First-principles data

Within evGW0, Al2CO in R-3m is found to have a calculated band gap of 2.43 eV. As measured, Li2GeO3 (Cmc21) has an optical gap of 6.0 eV. Li$_2$GeO$_3$ in Cmc2$_1$, orthorhombic was studied in DFT-HSE06, where its calculated direct band gap equals 5.72 eV and its calculated E$_g$ (with SOC) equals 5.67 eV. Experiment gives NbRu (P4/mmm) a volume of 15.21 Å³/atom (diffraction). Within DFT-r2SCAN, NbRu in P4/mmm, tetragonal is found to have a V/N of 15.8 Å^3/atom. ordered In$_{0.2}$Ga$_{0.8}$Sb in R3m, rhombohedral was studied in DFT-HSE06, where its calculated direct band gap equals 0.45 eV and its calculated E$_g$ (with SOC) equals 0.19 eV. Within DFT-r2SCAN, Fe7Co4Ga in P4/mmm is found to have an incompressibility of 190 GPa. Within the single-layer tool (HSE06, on r2SCAN+rVV10's structure), ZnIn$_2$TeS$_3$ in P2/m, monoclinic is found to have a band gap E$_g$ of an isolated single layer at the HSE06 level of 1.80 eV. Within DFT-HSE06, HfSnO$_4$ in P2/c, monoclinic is found to have a calculated direct band gap of 5.25 eV and a calculated E$_g$ (with SOC) of 5.20 eV. chalcopyrite BeSiAs$_2$ in I-42d, tetragonal was studied in DFT-HSE06, where its calculated band gap equals 1.65 eV. Experimentally, CaWO4 (scheelite, I41/a) has a formation enthalpy of -1645.2 kJ/mol (298 K). CaWO$_4$ in P2/c, monoclinic was studied in DFT-r2SCAN, where its formation energy equals -2.84 eV/atom. Within the study of a defect in DD-RSH-CAM (with r2SCAN's lattice and size correction), O in an interstitial position in BaAgSF in P4/nmm, tetragonal is found to have a DD-RSH-CAM donor ionization energy of 2.83 eV, an E$_A$ − E$_{VBM}$ of the defect (DD-RSH-CAM) of 3.14 eV and a distance of the deepest charge transition level from the closer band edge, calculated with DD-RSH-CAM of 0.50 eV. Within DFT-r2SCAN, the (213) surface of Ho5Tl3 in I4/mcm is found to have a surface energy per unit area of 1.13 J m⁻². Bi$_3$Ta$_{12}$SbO$_{36}$ in Cm, monoclinic (pH: 7) was studied in a Pourbaix diagram (r2SCAN, with tabulated energies of ions and oxides), where its Pourbaix decomposition energy at pH 7 and 1.23 V equals 0.05 eV/atom, its proportion of atoms other than O and H forming aqueous or gaseous species at 1.23 V and pH 7 equals 0.00 % and its volume of oxygen-bearing solid decomposition products relative to the original volume at 1.23 V and pH 7 equals 1.0. Within DFT-r2SCAN, the (1 0 0) face of CaCu$_3$V$_4$O$_{12}$ in Im-3, cubic is found to have a surface energy per unit area of 1.21 J m⁻². Within r2SCAN+rVV10, harmonic, Ag$_2$SnSe$_2$S in Cmc2$_1$, orthorhombic (element: Ag) is found to have a softest optical mode frequency at the Γ point (r2SCAN, negative for an unstable mode) of 22 cm⁻¹, a highest q = 0 phonon frequency from the analytic part of the r2SCAN dynamical matrix of 304 cm⁻¹, a lowest r2SCAN vibrational frequency among modes that double the unit cell (negative for an imaginary mode) of 5 cm⁻¹, a wavenumber of the largest imaginary mode at the r²SCAN level (written as negative, 0 if absent) of 0 cm⁻¹, a highest r2SCAN phonon frequency of 314 cm⁻¹ and a r²SCAN mean phonon frequency of 133 cm⁻¹. TaNi$_5$ in Cmmm, orthorhombic was studied in DFT-r2SCAN, where its ρ$_{calc}$ equals 11.43 g/cc, its energy relative to the most stable decomposition products equals 28 meV/atom, its energy of cohesion equals 5.40 eV/atom and its electronic DOS g(E$_F$) equals 0.72 per eV per atom. Zn on Al's site in Al2Mo3O12 in Pbcn was studied in the study of a defect (r2SCAN, against HSE06's band edges, with one trapped carrier's self-interaction removed), where its defect formation energy E$_f$ (E$_F$ at midgap, most favorable chemical potentials) equals 0.90 eV. Measurements on RuN2 (Pnnm) find a bulk modulus of 330 GPa (equation of state). marcasite-type RuN$_2$ was studied in DFT-r2SCAN, where its incompressibility equals 311 GPa. Within DFT-r2SCAN, the (1 0 -1) face of CdGa$_2$Se$_2$S$_2$ in C2, monoclinic is found to have a surface energy per unit area of 0.54 J m⁻². The (1 1 0) face of ordered BeTe$_{0.5}$Se$_{0.5}$ in I-42d, tetragonal was studied in HSE06, as a correction to r2SCAN+rVV10, where its HSE06 ionisation potential (IP) for the lowest-energy facet equals 5.93 eV and its E$_{vac}$ − E$_C$ (HSE06) equals 3.11 eV. The (1 0 3) face of Ga$_8$AsP$_7$Se$_{32}$ in I222, orthorhombic was studied in r2SCAN+rVV10, where its surface energy per unit area equals 0.31 J m⁻². Within learned potential, on a structure that it relaxed and DFT didn't, the (0001) face of Ca$_6$Co$_6$IBr$_2$ in P-6m2, hexagonal (slab: large) is found to have a hydrogen adsorption energy predicted by a machine-learning interatomic potential on a structure optimised by the potential rather than by DFT of -0.40 eV, a sulfur adsorption energy predicted by a machine-learning interatomic potential on a structure optimised by the potential rather than by DFT of -1.56 eV and a ΔE_H* − ΔE_S* (ML potential, geometry relaxed by the same potential and not by DFT) of 1.16 eV. CsAs$_3$O$_8$ in C2/c, monoclinic was studied in DFT-r2SCAN, where its formation energy equals -1.45 eV/atom. Ca$_7$Pd$_8$ScTe$_8$O$_{48}$ in P1, triclinic was studied in r2SCANh, where its ρ$_{calc}$ equals 5.42 g/cc and its energy relative to the most stable decomposition products equals 15 meV/atom. The (10-10) face of AlTi$_3$N$_2$ MAX phase was studied in the study of adsorption in BEEF-vdW (on RPBE's structures), where its BEEF-vdW ensemble uncertainty in the O adsorption energy equals 0.37 eV.